We ran DFT-PBEsol on CdMg4S3Se2 in R3m and found that its theoretical lowest direct bandgap is 2.055 eV. We ran DFT (LDA) on HfZrN2 (hafnium zirconium nitride) in #123 and found that its DOS within ~0.2 eV of EF is 0.308 states/eV per atom and its average Fermi velocity is 10.13 10⁵ m/s. We ran MACE-MPA-0 (machine-learned potential) on PdPtSi2 (palladium platinum silicide) in #11 and found that its B0 is 164 GPa. When Ir3Ge7-type molybdenum antimonide (under 1 GPa) is calculated with DFT (r2SCAN) (remark: doubtful), the DOS within ~0.4 eV of EF is 0.689 states/eV per atom. We ran DFT-PBE on InGa2P3 (indium gallium phosphide) in #44 and found that its directionally averaged hole effective mass (harmonic mean) is 0.178 mₑ. We ran MACE-MPA-0 (machine-learned potential) on Ni2CuSn in P3m1 (-4.5% biaxial strain in the (0001) plane) and found that its elastic strain energy is 52.17 meV per atom and its average in-plane normal stress (+ tensile, − compressive) is -13.60 GPa. When Hf2ZrSiO8 in #38 is calculated with DFT-PBEsol, the cell volume per atom is 10.7 Å^3/atom. We ran DFT-PBEsol on SiWO5 in #107 (under 8 GPa) and found that its cell volume per atom is 14.0 Å^3/atom. We ran DFT-PBEsol on dicesium trisulfide (Cs2S3) in #36 and found that its transverse sound velocity vt of the polycrystalline aggregate is 1.342 km/s and its Debye temperature derived from elastic moduli is 138.7 K. When SrCaPI in #25 is calculated with DFT-PBEsol, the formation energy is -1.16 eV/atom. When YVO3 in Imma is calculated with DFT-PBEsol, the cell volume per atom is 11.1 Å^3/atom. Experimentally, YVO3 (Pnma) has a volume of 11.14 Å³/atom (diffraction). We ran PBE0@PBE on SnSi4Ge5 in #8 (+1.5% axial strain in the [010] direction) and found that its theoretical lowest direct bandgap is 1.763 eV. When Cu2CoF5 (copper cobalt fluoride) in #15 is calculated with PBE+U, the maximum atom-resolved spin moment is 2.790 Bohr magnetons. When CsNaMgSe2 (cesium sodium magnesium selenide) in #115 is calculated with HSE06@PBE, the theoretical E_gap is 2.31 eV. We ran DFT-PBEsol on the Fe-Mn compound Fe13Mn3 in #123 and found that its cell volume per atom is 10.8 Å^3/atom. We ran DFT (r2SCAN) on LaYAl2O6 (lanthanum yttrium aluminum oxide) in #123 (under 3 GPa) and found that its length of lattice vector a is 3.717 Å, its cell length c is 7.433 Å, its mass density is 6.109 g/cc, its average nearest-neighbour interatomic distance is 2.001 Å, its shortest center-to-vertex distance in the Y coordination polyhedron is 2.590 Å and its longest Y–X distance (X = first-shell neighbor) is 2.628 Å. We ran HSEsol on cubic perovskite barium titanate (strained +2.25% in shear between [001] and [110]) and found that its theoretical lowest direct bandgap is 3.044 eV. Experiment gives unstrained BaTiO3 (Pm-3m) a band gap of 3.41 eV (thermal gap from high-temperature equilibrium conductivity (above 600 C), conductivity minimum vs PO2). We ran DFT-PBE on the Fe-Rh-Ni compound Fe2RhNi in #123 (-1.5% axial strain in the [001] direction) and found that its average strain perpendicular to the loading direction is 0.531 %. We ran optB88-vdW on FeNi3B4 (iron nickel boride) in #6 and found that its magnetization M is 0.06 μ_B/atom. We ran PET-OMAD-S+D3(BJ) (machine-learned potential) on Ga6PAs5 in #156 (-2.4% equibiaxial strain in (10-10)) and found that its elastic strain energy is 11.63 meV per atom and its average in-plane normal stress (+ tensile, − compressive) is -3.709 GPa. When SnGe2SiO8 in #12 (-1% equibiaxial strain in (001)) is calculated with DFT (r2SCAN), the cell volume per atom is 9.5 Å^3/atom. We ran GFN1-xTB (tight binding) on SnSi4C5 in #160 and found that its elastic tensor component C13 is 81.38 GPa, its elastic tensor component C33 is 421.2 GPa and its elastic tensor component C44 is 93.30 GPa. We ran DFT (r2SCAN) on PbSi5C5Sn in P3m1 (remark: doubtful) and found that its DOS within ~0.4 eV of EF is 0.128 states/eV per atom. We ran DFT-PBE on the Ta-Al compound TaAl in #166 and found that its mass density is 9.956 g/cc, its average nearest-neighbour interatomic distance is 2.889 Å, its length of lattice vector a is 2.922 Å, its cell length c is 14.07 Å and its Ta-site bond length averaged over the 12 nearest neighbours is 2.905 Å. When Ca2H2ClBr in #99 (-1% equibiaxial strain in (001)) is calculated with GW (G0W0 from PBE), the theoretical E_gap is 6.25 eV. When LaLuO3 in P3m1 is calculated with DFT (r2SCAN), the length of lattice vector a is 3.763 Å, the cell length c is 17.82 Å, the mass density is 8.246 g/cc and the average nearest-neighbour interatomic distance is 2.315 Å. When Cs2TaNbO6 (cesium tantalum niobium oxide) in #225 (under 2.5 GPa) is calculated with AM05, the theoretical E_gap is 1.48 eV. We ran HSE03 on YLaCl6 (yttrium lanthanum chloride) in #174 (+3% equibiaxial strain in (0001)) and found that its theoretical E_gap is 5.09 eV. We ran DFT-PBEsol on TlTi5S8 (thallium titanium sulfide) in #12 and found that its DOS within ~0.4 eV of EF is 0.570 states/eV per atom. We ran DFT-PBE on barium antimonate (BaSb2O6) in #162 (+2.4% equibiaxial strain in (0001)) and found that its lowest zone-centre optic mode frequency (negative when imaginary) is 83.24 cm^-1. When TiSiC2 in P3m1 is calculated with MACE-MPA-0 (machine-learned potential), the shear modulus (VRH average) is 70.69 GPa, the Hill Young's modulus EH is 185.4 GPa, the elastic tensor component C11 is 293.3 GPa, the elastic tensor component C12 is 131.3 GPa, the elastic tensor component C13 is 90.20 GPa and the elastic tensor component C33 is 273.6 GPa. We ran RPBE on CuAu-ordered Ga2PAs in P-4m2 and found that its theoretical E_gap is 0.92 eV. Measurements on Ga2PAs (alloy, F-43m) find a band gap of 2.0 eV (300 K).